monoclinic SrGaTaO5 (C2/c, no. 15)
functional: SevenNet-l3i5 (machine-learned potential)
atomic volume: 14.1 Å^3/atom

LiAgTe (Cmme)
functional: PET-OMat-S+D3(BJ) (machine-learned potential)
remark: doubtful: it relaxed to a cell whose proportions differ from the given one's by over 8%
atomic volume: 25.2 Å^3/atom

cubic TaCr2 (Fd-3m, no. 227), -2% uniaxial strain along [111]
functional: LAK
atomic volume: 14.0 Å^3/atom
measured: unstrained TaCr2 (P63/mmc): volume 14.11 Å³/atom (diffraction)

cubic RuCo2Ga (Fm-3m, no. 225)
functional: GGA-PBEsol
atomic volume: 12.1 Å^3/atom

hexagonal YPdIn (P-62m, no. 189)
functional: AM05
atomic volume: 21.1 Å^3/atom

orthorhombic Ag2In (Cmcm, no. 63), -0.75% biaxial strain in the (001) plane
functional: r²SCAN
atomic volume: 18.8 Å^3/atom

hexagonal Hf2TiN (P6_3/mmc, no. 194)
functional: r²SCAN
atomic volume: 16.2 Å^3/atom

tetragonal MoSi (P4/nmm, no. 129)
functional: GGA-PBEsol
atomic volume: 13.8 Å^3/atom

K2NaSbS2Se2 (Fmm2)
functional: PET-OMAD-S+D3(BJ) (machine-learned potential)
atomic volume: 25.4 Å^3/atom

cubic Nb6NiAu (Pm-3, no. 200)
functional: GGA-PBEsol
atomic volume: 16.6 Å^3/atom

chalcopyrite zinc tin antimonide
functional: N12
atomic volume: 31.3 Å^3/atom

cubic NbCoSi (F-43m, no. 216), +1.5% uniaxial strain along [111]
functional: GGA-PBEsol
atomic volume: 14.5 Å^3/atom

tetragonal CrRh4CuGa2 (P4/mmm, no. 123), at 2.5 GPa
functional: r²SCAN
atomic volume: 13.1 Å^3/atom

tetragonal VAg (P4/nmm, no. 129)
functional: PET-OMat-S (machine-learned potential)
atomic volume: 15.5 Å^3/atom

monoclinic ZrTi2O6 (Cm, no. 8)
functional: rigid-ion Morse (force field)
remark: doubtful
atomic volume: 11.8 Å^3/atom

orthorhombic KLi2F3 (Immm, no. 71), -0.8% biaxial strain in the (010) plane
functional: HSE
atomic volume: 11.5 Å^3/atom

cubic Al4N3P (P-43m, no. 215)
functional: GGA-PBEsol
atomic volume: 12.6 Å^3/atom

rhombohedral Ga3Al2N4As (R3m, no. 160)
functional: r²SCAN
atomic volume: 13.6 Å^3/atom

NiAs-type scandium monotelluride, +2% uniaxial strain along [1-100]
functional: HISS
atomic volume: 25.6 Å^3/atom

tetragonal Ta2V (I4/mmm, no. 139)
functional: DFT-LDA
atomic volume: 15.7 Å^3/atom

orthorhombic Cu2CdTiS2Se2 (Fmm2, no. 42)
functional: PET-OMat-S (machine-learned potential)
atomic volume: 22.1 Å^3/atom

orthorhombic In3Ga3PAs5 (Pmm2, no. 25)
functional: PET-OMAD-S (machine-learned potential)
atomic volume: 24.9 Å^3/atom

hexagonal SrInSn (P6_3mc, no. 186)
functional: r²SCAN
atomic volume: 30.5 Å^3/atom

monoclinic Ni2AgAu (P2/m, no. 10)
functional: MS-PBEl
atomic volume: 14.2 Å^3/atom